Calculated properties

Calculations on PtNi₂ (P2₁/m, no. 11) with GGA-PBE yield a V/N of 12.7 Å³ per atom.

With SevenNet-0+D3(BJ) (machine-learned potential), we obtain for ordered Hf₀.₅Ti₀.₅Cl₄ (P1̄, no. 2) a V/N of 25.4 Å³ per atom.

Calculations on B1 aluminium nitride with GGA-PBE yield a V/N of 8.5 Å³ per atom. In the lab, AlN (P63mc) shows a volume of 10.43 Å³/atom (diffraction).

Calculations on gamma-phosphorus(V) nitride (Imm2, no. 44) with r²SCAN yield a V/N of 9.3 Å³ per atom. In the lab, it shows a volume of 9.25 Å³/atom (diffraction).

Calculations on elemental sulfur (Pm3̄m, no. 221) with rev-vdW-DF2 yield a V/N of 17.3 Å³ per atom. Experimentally, S (Fddd) has a volume of 25.76 Å³/atom (298 K, diffraction).

Calculations on ScGaO3 (C2/m) with GGA-PBEsol yield a V/N of 11.8 Å³ per atom.

Calculations on BaLi₂GeS₄ (I4̄2m, no. 121) with PET-OMAD-S (machine-learned potential) yield a V/N of 21.9 Å³ per atom.

Calculations on RuCoSi₂Sb₂ (R3m, no. 160) with GGA-PBEsol yield a V/N of 17.1 Å³ per atom.